When Ca3Mn2CoRu3Sb6 in F222, #22 is calculated with MACE-MPA-0 (machine-learned potential), the formation energy is -0.31 eV per atom.
We ran r2SCAN on AcLaTl2Te3Se in P1, #1 and found that its formation energy is -1.43 eV per atom.
We ran SCAN on MgZn3S3Te in P3m1, #156 (remark: doubtful: it includes the strain energy of another functional's geometry) and found that its formation energy is -0.95 eV per atom.
We ran HSE06 on intermetallic MgPt2 in Pnma, #62 and found that its formation energy is -0.77 eV per atom.
We ran BEEF-vdW on scandium tin tantalum oxide (ScSn2TaO6) in Fm-3m, #225 and found that its formation energy is -2.32 eV per atom.
When Ti7P3 in P63mc is calculated with r2SCAN+SOC (remark: doubtful: it includes the strain energy of another functional's geometry), the formation energy is -1.01 eV per atom.
When ordered Hf0.25Zr0.75Zn2 in P3m1, #156 is calculated with MACE-MPA-0 (machine-learned potential), the formation energy is -0.27 eV per atom.
When Cs2SnBrCl3I2 in Amm2 is calculated with LDA (remark: doubtful: it includes the strain energy of another functional's geometry), the formation energy is -1.60 eV per atom.
We ran r2SCAN on CrNbO3 in R-3c and found that its formation energy is -2.26 eV per atom.
When CoPtSi in P63/mmc is calculated with PBEsol, the formation energy is -0.50 eV per atom.
We ran HSE06 on aluminum vanadium tantalum oxide (AlVTa2O8) in I-4, #82 (remark: doubtful: it includes the strain energy of another functional's geometry) and found that its formation energy is -2.93 eV per atom.
When strontium zirconium oxide (Sr4Zr3O10) in I4/mmm, #139 is calculated with SCAN (remark: doubtful: it includes the strain energy of another functional's geometry), the formation energy is -3.57 eV per atom.
When intermetallic V3Pd2Pt in P4/mmm, #123 is calculated with MS-PBEl, the formation energy is -0.43 eV per atom.
When Ag2CdGeS3Te in P1, #1 is calculated with PBEsol, the formation energy is -0.27 eV per atom.
We ran PBEsol on intermetallic PuAl2 in P6/mmm, #191 (remark: not the ground state) and found that its formation energy is -0.39 eV per atom. Experimentally, PuAl2 (Fd-3m) has a formation enthalpy of -142.3 kJ/mol (solution calorimetry).
When intermetallic Mn2Hg5Ga in Pbam, #55 is calculated with PET-OMat-S (machine-learned potential) (remark: not the ground state), the formation energy is 0.19 eV per atom.
When ytterbium copper germanide (YbCuGe) in P63/mmc, #194 is calculated with PBEsol (remark: doubtful), the formation energy is -0.60 eV per atom.
We ran PET-OMAD-S (machine-learned potential) on CuPN2 in I-42d and found that its formation energy is -0.29 eV per atom.
When yttrium scandium arsenide (YSc2As3) in I4/mmm, #139 is calculated with PBEsol, the formation energy is -1.44 eV per atom.
When intermetallic PtPd2In in P4/mmm, #123 is calculated with optB88-vdW, the formation energy is -0.38 eV per atom.
When Ta2W4C3N3 in P3m1 is calculated with PBEsol, the formation energy is -0.51 eV per atom.
When ordered Sn0.1Ge0.3Si0.6 in Imm2, #44 is calculated with PBEsol, the formation energy is 0.05 eV per atom.
When In4BiAs2 in P1 is calculated with PET-OMat-S (machine-learned potential), the formation energy is 0.00 eV per atom.
When magnesium cadmium zinc selenide (MgCdZn4Se6) in P3m1, #156 is calculated with PBEsol, the formation energy is -0.72 eV per atom.
When intermetallic VCr5Sn2 in P-4m2, #115 is calculated with r2SCAN, the formation energy is 0.37 eV per atom.
When potassium sodium gold arsenide (K3NaAu2As2) in Pm, #6 is calculated with r2SCAN, the formation energy is -0.61 eV per atom.
We ran PET-OMat-S (machine-learned potential) on MgSn4S2Te3 in I4/mmm, #139 and found that its formation energy is -0.40 eV per atom.
When hafnium ruthenium germanide (Hf3Ru4Ge4) in Immm, #71 is calculated with PET-OMAD-S (machine-learned potential), the formation energy is -0.59 eV per atom.
We ran rVV10 on C4H10N4O2 in P21/c and found that its formation energy is -0.25 eV per atom.
When rock-salt InAs in Fm-3m is calculated with HSE06, the formation energy is -0.09 eV per atom. In experiments on InAs (F-43m), the formation enthalpy is -58.6 kJ/mol, or -0.304 eV/atom (298 K).
We ran r2SCAN on intermetallic Ti3In2 in R-3m, #166 and found that its formation energy is -0.21 eV per atom.
We ran HSE06 on AgAlGeSe4 in I-4, #82 and found that its formation energy is -0.58 eV per atom.